{"formula": "BaGe2", "sg": "Fd-3m", "xc": "DFT (r2SCAN)", "atomic volume [Å^3/atom]": 25.3, "observed": "BaGe2 (I41/amd): volume 27.76 Å³/atom (diffraction)"}
{"formula": "Zn2SnO4", "sg": "Pbam", "xc": "DFT (r2SCAN)", "atomic volume [Å^3/atom]": 11.5}
{"formula": "LuPdZn", "sg": "Pnma", "xc": "r2SCAN+rVV10", "atomic volume [Å^3/atom]": 18.2}
{"formula": "AlBa2KTe4", "sg": "I-42m", "xc": "DFT (r2SCAN)", "atomic volume [Å^3/atom]": 36.8}
{"formula": "ZnNiAs", "sg": "F-43m", "xc": "DFT (r2SCAN)", "atomic volume [Å^3/atom]": 14.8}
{"formula": "RbNa2B3O6", "sg": "C2/c", "xc": "DFT (r2SCAN)", "atomic volume [Å^3/atom]": 13.0}
{"formula": "Cd3Pt", "sg": "P4/mmm", "xc": "DFT (r2SCAN)", "atomic volume [Å^3/atom]": 18.5}
{"formula": "Cu3RbBr4", "sg": "R32", "xc": "r2SCAN+rVV10", "atomic volume [Å^3/atom]": 25.5}
{"formula": "HfNb4SnC4", "sg": "R-3m", "xc": "DFT-PBEsol", "atomic volume [Å^3/atom]": 13.1}
{"formula": "TlBa2NbO6", "sg": "I4/m", "xc": "DFT (r2SCAN)", "atomic volume [Å^3/atom]": 15.0}
{"formula": "MgBaH2F2", "sg": "Cmc2_1", "xc": "r2SCAN+rVV10", "atomic volume [Å^3/atom]": 13.4}
{"formula": "GaMgBr3", "sg": "R-3", "xc": "vdW-DF3-opt2", "atomic volume [Å^3/atom]": 29.4}
{"formula": "BiBa2SbI2", "sg": "P-4m2", "xc": "r2SCAN+rVV10", "atomic volume [Å^3/atom]": 37.8}
{"formula": "RbF3", "sg": "R-3m", "xc": "DFT (r2SCAN)", "atomic volume [Å^3/atom]": 16.5}
{"formula": "Ca2IBrF2", "sg": "P4mm", "xc": "vdW-DF3-opt2", "atomic volume [Å^3/atom]": 21.7}
{"formula": "PI3", "sg": "R-3", "xc": "r2SCAN+rVV10", "atomic volume [Å^3/atom]": 38.6}